LDA predicts that the (110) surface of TiVSi4 in F222 (4.1 Å film) has a work function of 4.2 eV.
optB88-vdW predicts that the NiCu5(100) surface in C2/m (4.1 Å thick film) has a work function of 5.1 eV.
PBEsol gives the WMoSi4(100) surface in C2/m (11.7 Å thick film) a work function of 4.5 eV.
PBE predicts that a (100) film of Al2Cu (thickness t ≈ 9 Å) has a work function of 4.1 eV.
PBE predicts that the ZrGe2(010) surface in Cmcm (14.9 Å thick film) has a work function of 4.2 eV.
PBEsol gives the (11-20) surface of Pb2SSe in R-3m (6.5 Å film) a work function of 4.2 eV.
PBE gives the NbW4(0001) surface in R-3m (4.6 Å thick film) a work function of 3.9 eV.
PBEsol gives the AuAg3(0001) surface in P6_3/mmc (11.8 Å thick film) a work function of 4.7 eV.
PBE gives the ZrNiGe2(100) surface in Pmn2_1 (7.9 Å thick film) a work function of 4.1 eV.
vdW-DF-C09 predicts that the HfNb2CN2(10-10) surface in P-3m1 (8.2 Å thick film) has a work function of 3.9 eV.
PBE gives the NaCl-type LuBi(001) surface (9.3 Å thick film) (remark: doubtful) a work function of 3.8 eV.
PBE gives the neutral point defect V_{Si} in a sheet of HgSiCSe (+1.5% in-plane biaxial strain, 36-atom supercell) (remark: doubtful) a work function of 4.4 eV.
PBE gives the PtCo2Si6(001) surface in Immm (11.5 Å thick film) a work function of 4.9 eV.
HSEsol predicts that the MoSn2(0001) surface in P6_222 (12.3 Å thick film) has a work function of 4.0 eV.
PBE predicts that the PtIn2(111) surface in Fm-3m (11.2 Å thick film) has a work function of 3.9 eV.
PBEsol predicts that the MnFeCo(100) surface in I4mm (5.6 Å thick film) has a work function of 4.1 eV.
rVV10 gives a sheet of PbSnS2 in Amm2 (5 layers) (remark: doubtful) a work function of 3.0 eV. Experiment gives Sn0.5Pb0.5S (alloy, orthorhombic layered (SnS type), Pnma) a work function of 4.2 eV (film, (100) face, UPS).
PW91 gives the Ni2GeSi(010) surface in P2_1/m (3.4 Å thick film) a work function of 4.5 eV.
PBE+D3 predicts that a (111) film of LiAl3 (about 12 Å thick, with Ga for the outermost Al) has a work function of 4.0 eV.
PBEsol predicts that the (10-10) surface of AuCuSn2 in P-3m1 (3.7 Å film) has a work function of 4.4 eV.
PBE+D3(BJ) predicts that the BiP(11-20) surface in R3m (8.1 Å thick film) has a work function of 3.7 eV.
r²SCAN+rVV10 predicts that the HfNb2(11-20) surface in P-3m1 (4.7 Å thick film) has a work function of 4.3 eV.
optB88-vdW gives the TaGeSi(0001) surface in P3_212 (11.1 Å thick film) a work function of 4.5 eV.
PBEsol predicts that the Mo(110) surface in Im-3m (6.7 Å thick film) has a work function of 4.8 eV. In the lab, the (110) surface of Mo (Im-3m) shows a work function of 4.95 eV ((110) face).